We ran HSEsol on beta-manganese monosulfide (space group F-43m, No. 216) and found that its formation energy is -1.21 eV/atom. When it is measured, the formation enthalpy is -47.6 kcal/mol, or -1.03 eV/atom (β, sphalerite, 298 K).
When Zn2HgSe3 (space group P42/mnm, No. 136) is calculated with DFT (r2SCAN), the formation energy is -0.60 eV/atom.
When Cu3Ir2 (space group R-3m, No. 166) is calculated with DFT (PBEsol), the formation energy is 0.07 eV/atom.
When Pt3Ir2P10 (space group P21/c, No. 14) is calculated with DFT (r2SCAN), the formation energy is -0.80 eV/atom.
When Zn2Mg2GeSi2As6S (space group P1, No. 1) is calculated with r2SCANh, the formation energy is -0.49 eV/atom.
When VTaO4 (space group I41md, No. 109) is calculated with r2SCAN+U+rVV10, the formation energy is -2.95 eV/atom.
When Zr6TiN6H2 (space group R-3m) is calculated with DFT (r2SCAN), the formation energy is -1.66 eV/atom.
When Bi2SnMg4Ca (space group R-3m, No. 166) is calculated with hybrid DFT (HSE06), the formation energy is -0.52 eV/atom.
When Ti2Cu3Na6GeO12 (space group P-1, No. 2) is calculated with r2SCAN+U, the formation energy is -2.00 eV/atom.
When Co3GeSi5 (space group P3m1, No. 156) is calculated with DFT (r2SCAN), the formation energy is -0.31 eV/atom.
When ZnSbAs (space group P41212, No. 92) is calculated with DFT (r2SCAN), the formation energy is -0.16 eV/atom.
We ran DFT (r2SCAN) on GdRuBe2B2 (space group Pbam) and found that its formation energy is -0.33 eV/atom.
When InIr2Sb (space group P-6m2, No. 187) is calculated with DFT (r2SCAN), the formation energy is -0.18 eV/atom.
When TiGaCaN3 (space group Cc, No. 9) is calculated with DFT (r2SCAN), the formation energy is -1.26 eV/atom.
We ran r2SCAN+U on Pt3NiO6 (space group Pbam, No. 55) and found that its formation energy is -0.83 eV/atom.
We ran DFT (r2SCAN) on Sr2CaSbO6 (space group P21/c) and found that its formation energy is -2.53 eV/atom.
We ran DFT (r2SCAN) on YAsO3 (space group P21/c, No. 14) and found that its formation energy is -2.57 eV/atom.
When Sn2Li5 (space group R-3m, No. 166) is calculated with DFT (r2SCAN), the formation energy is -0.44 eV/atom. Measurements on it find a formation enthalpy of -282 kJ/mol, or -0.417 eV/atom (δ).
We ran DFT (r2SCAN) on Rh3B2 (space group R-3c, No. 167) and found that its formation energy is -0.33 eV/atom.
When VCuLi2Se2S2 (space group P2, No. 3) is calculated with DFT (r2SCAN), the formation energy is -1.01 eV/atom.
When MgSi10C10 (space group P3m1, No. 156) is calculated with hybrid DFT (HSE06), the formation energy is -0.24 eV/atom.
When bismuth orthoarsenate (space group P21/m, No. 11) is calculated with r2SCAN+rVV10, the formation energy is -1.47 eV/atom. When BiAsO4 (phase not stated) is measured, the formation enthalpy is -795.21 kJ/mol (298.15 K).
When Zn2PtPd (space group P4/mmm, No. 123) is calculated with DFT (r2SCAN), the formation energy is -0.62 eV/atom.
We ran r2SCAN+rVV10 on NbO2 (space group I41/amd) and found that its formation energy is -2.78 eV/atom. When NbO2 (I41/a) is measured, the formation enthalpy is -790 kJ/mol.
When MoTc6N (space group R-3) is calculated with DFT (r2SCAN), the formation energy is -0.03 eV/atom.
We ran DFT (r2SCAN) on NiVH3 (space group Cmcm, No. 63) and found that its formation energy is -0.12 eV/atom.
We ran DFT (r2SCAN) on TcNbN (space group P4/nmm, No. 129) and found that its formation energy is -0.87 eV/atom.
We ran DFT (r2SCAN) on BiLa4Te3 (space group Pm-3m, No. 221) and found that its formation energy is -1.72 eV/atom.
We ran DFT (r2SCAN) on iron monoxide (space group C2/m, No. 12) and found that its formation energy is -1.25 eV/atom. In the lab, FeO (NaCl type, Fm-3m) shows a formation enthalpy of -266 kJ/mol.
When Ca3SrSb4S8F4 (space group P1, No. 1) is calculated with r2SCAN+rVV10, the formation energy is -1.96 eV/atom.
We ran rev-vdW-DF2 on tin(II) oxide (space group Cmce, No. 64) and found that its formation energy is -1.29 eV/atom. In experiments on SnO (P4/nmm), the formation enthalpy is -285.8 kJ/mol (298 K).
We ran r2SCAN+U on CoSO4 (space group Cmcm) and found that its formation energy is -1.55 eV/atom. In the lab, CoSO4 (Cmcm) shows a formation enthalpy of -888 kJ/mol, or -1.534 eV/atom (powder, 298.15 K, calorimetry).